Computed values

- FrRb₃Br₄ [Cmmm]: HSE06 formation energy from the elements -1.91 eV/atom
- MoPt [Pmma], +2.4% shear strain between [010] and [001]: HSE06 calculated bandgap energy 0.00 eV
- Zr₂AgAl₂ [P4/mbm]: r2SCAN calculated bandgap energy 0.00 eV
- CaY₂SnN [P4/mmm]: PET-MAD-S 1.6 (machine-learned potential) average volume per atom 22.3 Å3/atom
- BaCa [R3̄m]: PBEsol basal-plane ρe-ph at 300 K 46.93 μΩ·cm, c-axis ρe-ph at 300 K 54.63 μΩ·cm, λ 0.328, mean free path of electrons at 300 K 5.152 nm
- Ca₂CdO₃ [P3̄m1]: RPA@r2SCAN formation energy from the elements -2.59 eV/atom
- Ge7C [Amm2], -0.8% biaxial strain in the (001) plane: r2SCAN average volume per atom 19.8 Å3/atom
- Al [Cmcm]: HSE06 density of states N(E) averaged over approximately EF ± 0.2 eV 0.339 states/eV per atom, mean Fermi speed 14.71 10⁵ m/s
- SrSiF₆ [R3̄], on the lattice of CaSiF6: HSE06 calculated bandgap energy 9.95 eV
- Ga₄SiGe₃P₄ [Cm]: HSE06 (remark: doubtful) me* 0.27 m₀
- Ta3Nb2Au [P4/mmm]: MS0 average volume per atom 17.5 Å3/atom
- Al₂PAs [P3m1], +1.5% uniaxial strain along [0001]: LDA strain-induced change in total energy 2.162 meV/atom, longitudinal stress in uniaxial tension (+) or compression (−) 2.207 GPa
- Ca₂PtGaO₆ [R3̄], at 16 GPa: PBEsol lowest optical phonon frequency at Γ (imaginary shown as negative) 80.63 cm-1
- Rb₃AsO₄ [P6₃]: r2SCAN static k value 4.8
- Ba₂BiSbO₆ [R3̄]: rev-vdW-DF2 (remark: doubtful: it includes the strain energy of another functional's geometry) formation energy from the elements -2.27 eV/atom
- TaNbFe [Imma]: HSE06 density of states N(E) averaged over approximately EF ± 0.2 eV 0.533 states/eV per atom
- Co₅Ni [P4/mmm]: PBEsol formation energy from the elements 0.01 eV/atom
- Mg₂BeHgTe₄ [P4̄2m]: PBEsol (remark: doubtful) static k value 11.4
- Ti2Zr3S4Se6 [P3m1]: PBEsol (remark: doubtful: it includes the strain energy of another functional's geometry) formation energy from the elements -1.33 eV/atom
- Ga₂Al₄Sb₃As₃ [Pmm2]: r2SCAN average volume per atom 26.0 Å3/atom
- Mg₂Zn₃CdO₆ [P1]: LDA calculated bandgap energy 1.15 eV
- NbPd₂Al [P4/mmm]: HSE06 c13 166.4 GPa, c33 248.5 GPa, c44 112.6 GPa, isotropic Poisson ratio (VRH) 0.329, longitudinal sound speed in the polycrystalline material 5.578 km/s, transverse wave speed cT in a polycrystalline solid 2.817 km/s
- In₃GaAlSb₅ [R3m]: PBEsol formation energy from the elements -0.07 eV/atom
- ZrTiPt₂Cu₂In₂ [P4̄m2]: LDA calculated bandgap energy 0.00 eV
- Hf5Ta [P-62m]: r2SCAN density of states N(E) averaged over approximately EF ± 0.2 eV 1.079 states/eV per atom
- Cu3SbSe4 [P-43m], on the lattice of Cu3AsSe4: HSE06 density of states N(E) averaged over approximately EF ± 0.2 eV 0.126 states/eV per atom
- InGaO₃ [Cmc2₁]: rVV10 average volume per atom 12.9 Å3/atom; vs measured: InGaO3 (P63/mmc): volume 11.42 Å³/atom (diffraction)
- Ni₂SnSb [P6̄m2], +1.2% biaxial strain in the (0001) plane: HSE06 calculated bandgap energy 0.00 eV
- Sc₂Se₂Te [Immm], +1% biaxial strain in the (100) plane: PBEsol strain-induced change in total energy 1.477 meV/atom, direction-averaged in-plane stress σip (positive for tension) 1.066 GPa
- TaRuNiCu [Pmmm], -2.4% biaxial strain in the (001) plane: PBEsol density of states N(E) averaged over approximately EF ± 0.2 eV 0.172 states/eV per atom, mean Fermi speed 4.387 10⁵ m/s, strain-induced change in total energy 21.95 meV/atom, direction-averaged in-plane stress σip (positive for tension) -11.83 GPa
- Mo₂ZrCN₂ [P3m1]: PET-MAD-S 1.6 (machine-learned potential) average volume per atom 11.0 Å3/atom
- CuInSn₂O₆ [R3]: r2SCAN+rVV10 formation energy from the elements -1.61 eV/atom